Simulation summary

| Formula | Symmetry | Case | Method | Remark | Result | experimental value |
|---|---|---|---|---|---|---|
| BaGdSi4 | Immm | - | SevenNet-0 (machine-learned potential) | doubtful: it relaxed to a cell whose proportions differ from the given one's by over 8% | VRH shear modulus G 20.24 GPa; Young's modulus E in the Hill approximation 54.40 GPa | - |
| Zn3SeTe2 | I-4m2 | - | r2SCAN+rVV10+SOC | - | VRH shear modulus G 26.19 GPa; Young's modulus E in the Hill approximation 68.06 GPa; C11 98.65 GPa; C12 26.46 GPa; C13 45.34 GPa | - |
| GeC2O6 | C2 | - | MACE-MPA-0 (machine-learned potential) | - | VRH shear modulus G 72.67 GPa; Young's modulus E in the Hill approximation 180.8 GPa; Poisson's ratio (Voigt–Reuss–Hill average) 0.244; speed of sound (longitudinal, polycrystalline) 7.622 km/s; transverse acoustic velocity vT in polycrystalline form 4.433 km/s; θD from the mean sound velocity 688.7 K | - |
| CdS (cadmium monosulfide) | P63mc | cell parameters taken from CdSe | PBE | - | VRH shear modulus G 18.01 GPa; Young's modulus E in the Hill approximation 44.30 GPa; C11 53.03 GPa; C12 17.12 GPa; C13 12.23 GPa | unstrained CdS (P63mc): Young's modulus 45 GPa, C13 47.3 GPa; unstrained CdS (greenockite, P63mc): C11 83.1 GPa (single crystal, 298 K, constant electric field); unstrained CdS (hexagonal, P63mc): shear modulus 15 GPa (293 K, polycrystal average from single-crystal data), C12 52.12 GPa (single crystal) |
| In4As3P | P-43m | - | PBE+D3 | - | VRH shear modulus G 25.57 GPa; Young's modulus E in the Hill approximation 66.55 GPa; C11 78.09 GPa; C12 44.58 GPa; C44 33.95 GPa | - |
| rock salt barium monoselenide | Fm-3m | - | rSCAN | - | VRH shear modulus G 23.17 GPa; Young's modulus E in the Hill approximation 57.92 GPa; C11 88.53 GPa; C12 13.58 GPa; C44 16.62 GPa | - |
| Al4P2AsSb | R3m | - | PET-OMat-S (machine-learned potential) | - | VRH shear modulus G 36.17 GPa; Young's modulus E in the Hill approximation 91.68 GPa; C11 115.8 GPa; C12 38.61 GPa; C13 36.61 GPa; C33 137.1 GPa | - |
| RuSi (ruthenium monosilicide) | P213 | cell parameters taken from CoSi | PBEsol | - | VRH shear modulus G 211.2 GPa; Young's modulus E in the Hill approximation 564.0 GPa; C11 844.2 GPa; C12 435.4 GPa; C44 215.8 GPa | - |
| CdZn3S4 | P-43m | cell parameters taken from CdZn3Se4 | PET-MAD-S 1.6 (machine-learned potential) | - | VRH shear modulus G 27.15 GPa; Young's modulus E in the Hill approximation 65.07 GPa; C11 61.71 GPa; C12 23.04 GPa; C44 34.09 GPa | - |
| SnGe3Si2N8 | Imm2 | - | PET-OMat-S (machine-learned potential) | - | VRH shear modulus G 159.6 GPa; Young's modulus E in the Hill approximation 385.9 GPa; Poisson's ratio (Voigt–Reuss–Hill average) 0.209; hardness (Vickers, empirical estimate) 24.10 GPa; speed of sound (longitudinal, polycrystalline) 8.581 km/s; transverse acoustic velocity vT in polycrystalline form 5.204 km/s | - |
| TiSi2TaC4 | P3m1 | - | PET-OMAD-S (machine-learned potential) | - | VRH shear modulus G 82.08 GPa; Young's modulus E in the Hill approximation 215.2 GPa; C11 333.5 GPa; C12 111.9 GPa; C13 114.4 GPa; C33 359.6 GPa | - |
| Ge6SSe3Te2 | C2/m | - | PET-OMat-S (machine-learned potential) | - | VRH shear modulus G 24.78 GPa; Young's modulus E in the Hill approximation 57.57 GPa; Poisson's ratio (Voigt–Reuss–Hill average) 0.162; speed of sound (longitudinal, polycrystalline) 3.334 km/s; transverse acoustic velocity vT in polycrystalline form 2.118 km/s; θD from the mean sound velocity 240.2 K | - |